{"formula": "AlGaO₃", "sg": "R32, no. 155", "lab value": "AlGaO3 (alloy, R-3c): band gap 6.45 eV (film, XPS energy-loss onset)", "xc": "DFT (PBEsol)", "calculated band-gap energy [eV]": 3.69}
{"formula": "GaSbTe₃", "sg": "R3m, no. 160", "case": "constrained to the InSbTe₃ lattice", "xc": "PBE+D3(BJ)", "electronic DOS in a window of about ±0.2 eV centered on the Fermi energy [states/eV per atom]": 0.317, "direction-averaged Drude plasma frequency [eV]": 2.055, "intraband plasma energy for polarisation parallel to the c axis [eV]": 2.099, "(ρλ)_avg over directions [10⁻¹⁶ Ω m²]": 56.82, "ρλ figure of merit for basal-plane transport [10⁻¹⁶ Ω m²]": 56.80, "ρ_0 × λ (∥ c) [10⁻¹⁶ Ω m²]": 56.86}
{"formula": "ordered Ga₀.₇₅Al₀.₂₅N", "sg": "Pm, no. 6", "case": "Pm atomic arrangement with 38% mixed pairs", "lab value": "Ga0.75Al0.25N (alloy, amorphous): optical gap 4.1 eV (film, from transmission cutoff near 300 nm, UV-visible transmission)", "xc": "PBE+D3(BJ)", "calculated band-gap energy [eV]": 2.24}
{"formula": "wurtzite GaN", "sg": "P63mc", "case": "at 1.5 GPa", "xc": "DFT-LDA", "enthalpy difference with respect to the P63/mmc structure [meV/atom]": -493.6}